fluorite-type PtSn₂ (space group Fm3̄m, No. 225), under uniaxial strain of -3% in the [111] direction; MACE-MPA-0 (machine-learned potential); mean atomic volume 23 Å^3/atom [expt.: unstrained PtSn2 (Fm-3m): volume 22.19 Å³/atom (diffraction)]
cristobalite-type BPO4 (space group I-4), at 16 GPa; PBEsol; mean atomic volume 9 Å^3/atom [expt.: BPO4 (I-4) at ambient pressure: volume 10.38 Å³/atom (diffraction)]
Ti₃CN₂ (space group I4/mmm, No. 139); r2SCAN; mean atomic volume 10 Å^3/atom
MgPbS₂ (space group P4/mmm, No. 123); LAK; mean atomic volume 24 Å^3/atom
Sc₆InSnC₂ (space group Fm3̄m, No. 225); LDA; mean atomic volume 18 Å^3/atom
NaI (space group Fm3̄m, No. 225); PET-OMAD-S (machine-learned potential); mean atomic volume 33 Å^3/atom [expt.: volume 33.90 Å³/atom (diffraction)]
LaAlGe (space group I4₁md, No. 109), +2.4% isotropic strain within the (001) plane; PET-OMAD-S (machine-learned potential); mean atomic volume 24 Å^3/atom [expt.: unstrained LaAlGe (I41md): volume 23.23 Å³/atom (diffraction)]
HfSiC2 (space group R3m), +1.2% biaxial strain in the (0001) plane; MACE-MPA-0 (machine-learned potential); mean atomic volume 14 Å^3/atom